Calculated properties

Formula, Space group, Case, Theory, Result, lab value
ordered PbSe0.8Te0.2, "C2/m, monoclinic", -, SevenNet-0 (machine-learned potential), minimum optical phonon frequency ω_min at the Γ point (imaginary modes negative) 31.61 cm^-1, -
Bi2 Ca1 Hf1 O6, "R3, rhombohedral", ε_biax = -1.2% in the (0001) plane, HSE06, minimum optical phonon frequency ω_min at the Γ point (imaginary modes negative) 76.28 cm^-1, -
tin(II) telluride (SnTe), "R-3m, rhombohedral", ε_biax = -0.75% in the (0001) plane, rVV10, minimum optical phonon frequency ω_min at the Γ point (imaginary modes negative) 43.94 cm^-1, -
As4 Ga3 In2 Sb1, "R3m, rhombohedral", ε_biax = -2% in the (0001) plane, r2SCAN, minimum optical phonon frequency ω_min at the Γ point (imaginary modes negative) 27.99 cm^-1, -
C1 N3 Nb2 Zr2, "P4mm, tetragonal", -, PBEsol, minimum optical phonon frequency ω_min at the Γ point (imaginary modes negative) 133.9 cm^-1, -
anatase TiO2, I41/amd, +1.6% uniaxial strain along [001], r2SCAN, "minimum optical phonon frequency ω_min at the Γ point (imaginary modes negative) 143.3 cm^-1; κ_l,avg (300 K) 9.899 W/m-K; c-axis component of the lattice thermal conductivity tensor at 300 K 6.913 W/m-K; orientation-averaged phonon thermal conductivity at 300 K for isotopically pure material 9.932 W/m-K", "TiO2 (I41/amd): thermal conductivity = 4.3 W/(m K) (film, 345 nm, along c, 295 K, time-domain thermoreflectance); TiO2 (anatase, I41/amd): thermal conductivity = 5.7 W/(m K) (300 nm polycrystalline sputtered film, through-thickness, electrical conductivity below 3 S/m, pulsed light heating thermoreflectance)"
Mg2 Pb3 S3 Se2, "R-3m, rhombohedral", ε_biax = -2% in the (10-10) plane, MACE-MPA-0 (machine-learned potential), minimum optical phonon frequency ω_min at the Γ point (imaginary modes negative) 26.24 cm^-1, -
La2ScSnN, P4/mmm, -, PET-OMAD-S (machine-learned potential), minimum optical phonon frequency ω_min at the Γ point (imaginary modes negative) 32.01 cm^-1, -
Ta1 W2, "Cmmm, orthorhombic", -, HSE06, minimum optical phonon frequency ω_min at the Γ point (imaginary modes negative) 123.3 cm^-1, -
Al3 In1 P3 Sb1, "P3m1, trigonal", in the unit cell of GaAl3P3Sb, r2SCAN, minimum optical phonon frequency ω_min at the Γ point (imaginary modes negative) 46.22 cm^-1, -
Si4 W3, "I4/mmm, tetragonal", under +2.25% shear between [110] and [001], PBEsol, minimum optical phonon frequency ω_min at the Γ point (imaginary modes negative) 127.6 cm^-1, -
Ba1 F1 Sc1 Si1, "P4/nmm, tetragonal", ε_biax = -1.5% in the (100) plane, PBEsol, minimum optical phonon frequency ω_min at the Γ point (imaginary modes negative) 67.43 cm^-1, -
Fe2 Pd1, "Fd-3m, cubic", -, EAM (force field), minimum optical phonon frequency ω_min at the Γ point (imaginary modes negative) 83.64 cm^-1, -
Pt2 Se6 Ti1, "P-3m1, trigonal", 8 GPa, r2SCAN+D3(BJ), minimum optical phonon frequency ω_min at the Γ point (imaginary modes negative) 45.66 cm^-1, -
Be1 Hg3 Te4, "P-43m, cubic", -, PBEsol, minimum optical phonon frequency ω_min at the Γ point (imaginary modes negative) 18.47 cm^-1, -
Nb2 Pd1, "I4/mcm, tetragonal", ε_biax = -0.8% in the (001) plane, HSE06, minimum optical phonon frequency ω_min at the Γ point (imaginary modes negative) 69.50 cm^-1, -